1. rock-salt PbTe (Fm-3m): HSE06 calculated band gap Eg 1.17 eV [lab value: band gap = 0.29 eV (bulk)]
2. alpha-manganese(II,III) oxide: r2SCANh cell length a 5.743 Å, c-axis lattice parameter 9.440 Å [lab value: a = 5.76, c = 9.44 Å (hausmannite)]
3. double perovskite barium magnesium tungstate: r²SCAN cohesion energy 6.09 eV atom⁻¹
4. A15 Nb3Pb (Pm-3n): RPBE ΔHf 0.13 eV atom⁻¹ [lab value: formation enthalpy = -41.6 kJ/mol, or -0.1078 eV/atom (high-temperature direct synthesis calorimetry)]
5. monoclinic samarium niobate (C2/c): RPBE ΔHf -2.98 eV atom⁻¹
6. trigonal bismuth telluroiodide (P3m1): LDA ion-clamped dielectric constant 14.4 [lab value: electronic permittivity = 19 (in the basal plane)]
7. orthorhombic antimony trifluoride (Ama2): PBE0 volume per atom 17.8 Å^3/atom [lab value: volume = 16.76 Å³/atom (diffraction)]
8. delta3-molybdenum mononitride: PBE calculated band gap Eg 0.00 eV [lab value: band gap = 0 eV (hexagonal, ordered, a metal, no gap)]
9. celestine (SrSO4) (Pnma), on the r2SCAN structure: r2SCAN with independent particles and G0W0's gap, where absorption reaches 1 per μm (remark: by direct transitions alone, 0.74 eV above the indirect gap) calculated opt. band gap 10.38 eV
10. tetragonal Fe2Ge3 (P-4c2): r2SCAN+rVV10 Fe spin moment 1.81 μ_B
11. monoclinic FeK2Ge3Se8 (P21): LDA ΔHf -0.46 eV atom⁻¹
12. monoclinic tin niobate (C2/c): revPBE+D3 cell length a 17.142 Å, lattice parameter b 4.895 Å, c-axis lattice parameter 5.592 Å, β 91.07 degrees [lab value: SnNb2O6 (C2/c): a = 17.12 Å (film, 20 nm, X-ray diffraction, on the paper's own axes)]